ZnCd2Al3Bi3S3 in Cm
functional: HSE12
calculated direct gap Eg,dir: 0.319 eV

CaSnO3 in Imma
functional: GW (G0W0 from r2SCAN)
calculated direct gap Eg,dir: 4.569 eV

trigonal Al2BP3 in P3m1, no. 156
functional: M06
calculated direct gap Eg,dir: 2.827 eV

Ba4Se3Te in Pmmm, on the lattice of Pb4Se3Te
functional: hybrid DFT (HSE06)
calculated direct gap Eg,dir: 2.003 eV

SnS2 in Fd-3m, -3.6% uniaxial strain along [001], other dimensions held
functional: GLLB-SC
calculated direct gap Eg,dir: 2.280 eV
experimental value: unstrained SnS2 (CdI2 type, P-3m1): smallest direct gap 2.88 eV (single crystal, forbidden direct transitions, optical absorption)

Ga3AlP4 in Pmm2
functional: DFT (r2SCAN)
calculated direct gap Eg,dir: 1.916 eV

tetragonal Al2InAs3 in I-4m2, no. 119
functional: DD-r2SCANH
calculated direct gap Eg,dir: 1.987 eV

AlSb2O4Br in P4/mmm
functional: evGW0@r2SCAN
calculated direct gap Eg,dir: 2.829 eV
median photon energy of the optical transitions: 6.943 eV

trigonal Sn2Ti3S5Se5 in P3m1, no. 156, 8 GPa
functional: HSE12
remark: doubtful
calculated direct gap Eg,dir: 0.567 eV

β-trisilicon tetranitride, uniaxial strain ∥ [0001]: -2%
functional: hybrid DFT (HSE06)
calculated direct gap Eg,dir: 6.308 eV
experimental value: unstrained Si3N4 (c (cubic), Fd-3m): band gap 4.8 eV

rhombohedral tellurium disulfide (TeS2) in R-3m, no. 166, biaxially strained by -3% in the (0001) plane
functional: DD-PBE0
calculated direct gap Eg,dir: 1.044 eV

tetragonal TaScBa2O6 in P4/mmm, no. 123
functional: HSEsol
calculated direct gap Eg,dir: 4.381 eV
experimental value: TaScBa2O6 (Fm-3m): band gap 4.66 eV (powder, diffuse reflectance)

rhombohedral carbon dioxide (CO2) in R-3c, no. 167, 2 GPa
functional: rVV10
calculated direct gap Eg,dir: 6.566 eV

tetragonal MgKSb in P4/nmm, no. 129
functional: HSE12
calculated direct gap Eg,dir: 2.087 eV

hexagonal pentafluorophosphorane (PF5) in P63/mmc, no. 194, 0.5 GPa
functional: DFT (r2SCAN)
calculated direct gap Eg,dir: 8.651 eV

B4P3Sb in Amm2, -0.75% uniaxial strain along [100]
functional: hybrid DFT (HSE06)
calculated direct gap Eg,dir: 1.134 eV